At the DFT-HSE06 level, rhombohedral SrPt(BO₃)₂ [R3̄, #148] shows a calculated energy gap of 4.05 eV. According to DFT-HSE06, rhombohedral PbNb₂O₆ [R3m, #160] has a calculated energy gap of 4.13 eV. At the DFT-PBEsol level, orthorhombic ZrSnO₄ [Cmmm, #65] shows a shear elastic modulus of 91 GPa and a Young modulus of 237 GPa. According to HSEsol, wurtzite ZnS has a net magnetic moment μ of 0.00 Bohr magnetons per atom. At the DFT-r2SCAN level, thiospinel CuRh₂S₄ shows a crystallographic density D_x of 5.60 g/cc, an energy above the convex hull of competing phases of -46 meV per atom, an E_coh of 4.38 eV/atom and a density of states at the Fermi level of 0.75 per eV per atom. When it is measured, the density is 5.48 g/cm³ (cuprorhodisite). According to DFT-r2SCAN, the (0001) face of hexagonal DyHfB₄ [P6/mmm, #191] has a surface energy σ of 2.85 J m-2. According to r2SCAN+rVV10, the (011) face of orthorhombic KBa₂O [Cmme, #67] has a surface energy σ of 0.23 J m-2. At the r2SCAN0 level, orthorhombic YAlO₃ shows an optical permittivity ε_opt of 3.56, a lowest zone-center optical phonon frequency of 134 cm^-1 and a maximum phonon frequency ω_max at Γ (with NAC) of 794 cm^-1. In experiments on it, the electronic permittivity is 3.677 (orthorhombic distorted perovskite (Pbnm), single crystal, along a, 300 K, spectroscopic ellipsometry). At the DFT-r2SCAN level, orthorhombic CuBe₂ [Fddd, #70] shows a crystallographic density D_x of 4.96 g/cc, an energy above the convex hull of competing phases of 126 meV per atom, an E_coh of 3.85 eV/atom and a density of states at the Fermi level of 0.19 per eV per atom. According to a learned potential, orthorhombic LaGeBi [Cmcm, #63] (pair: Bi Ge) has an energy cost of the most favorable two-atom site exchange from a machine learning interatomic potential, in cells relaxed by that potential and not by DFT of 0.26 eV and an energy above the parent crystal of the most favorable other chemical ordering, from a machine-learning interatomic potential in cells optimized by it and not by DFT (smallest cells, or any if clearly below the parent) of 77 meV per atom. At the DFT-r2SCAN level, the (210) face of cubic Sc₃NbO [Pm3̄m, #221] shows a surface energy σ of 1.42 J m-2. According to r2SCAN+rVV10, triclinic AgCl₂ [P1̄, #2] has a calculated energy gap of 0.08 eV. At the isotropic Eliashberg theory in r2SCAN level, monoclinic Ba₃Cu₄Sb₄ [C2/m, #12] shows a T_c obtained from the isotropic Eliashberg equations with the r²SCAN functional of 0.0 K. According to DFT-r2SCAN, orthorhombic La₅Bi₄Se [Immm, #71] has an E_form of -1.49 eV/atom. According to DFT-r2SCAN, tetragonal Cu₆TaNbTe₈ [P4̄m2, #115] has a crystallographic density D_x of 6.57 g/cc, an energy above the convex hull of competing phases of 0 meV per atom and an E_coh of 3.84 eV/atom. At the r2SCAN+rVV10 level, monoclinic TeSe₅ [C2, #5] shows a net magnetic moment μ of 0.00 Bohr magnetons per atom. According to phonons alone in r2SCAN, at 300 K, Hf₂InC MAX phase has an electron MFP at 300 K from r²SCAN of 16.2 nm. At the B3LYP level, InGaO₃ II (remark: without LO-TO splitting) shows a highest-frequency Γ mode without LO–TO splitting of 657 cm^-1. At the DFT-r2SCAN level, the (100) face of monoclinic PbAl₄O₈ [C2/m, #12] shows a surface energy σ of 1.28 J m-2. According to DFT-r2SCAN, tetragonal ErNi₂P₂ [I4/mmm, #139] (remark: 4f levels left out) has a calculated energy gap of 0.00 eV. According to DFT-r2SCAN, the (111) surface of ZnAl2GeN4 [I-42m] (remark: may be polar) has a surface energy σ of 2.69 J m-2. At the r2SCAN+rVV10 level, hexagonal BS [P6₃/mmc, #194] shows a cutoff MFP giving half of the total lattice thermal conductivity at 300 K by the BTE with the r2SCAN meta-GGA of 284.5 nm, an average LTC at 300 K excluding isotope scattering, from r2SCAN Boltzmann transport calculations of 180.87 W/m-K and a proportion of heat-carrying phonon scattering due to four-phonon interactions in an r2SCAN BTE calculation at 300 K of 1.8 %. At the PBE0, of the electrons alone, at long wavelengths level, orthorhombic Ca₂Al₆O₁₁ [Pnnm, #58] shows an optical birefringence of 0.003 and a refractive index n of 1.675. According to DFT-r2SCAN, ThW2O8 [C2/c] has a crystallographic density D_x of 7.14 g/cc, an energy above the convex hull of competing phases of 20 meV per atom and an E_coh of 6.86 eV/atom.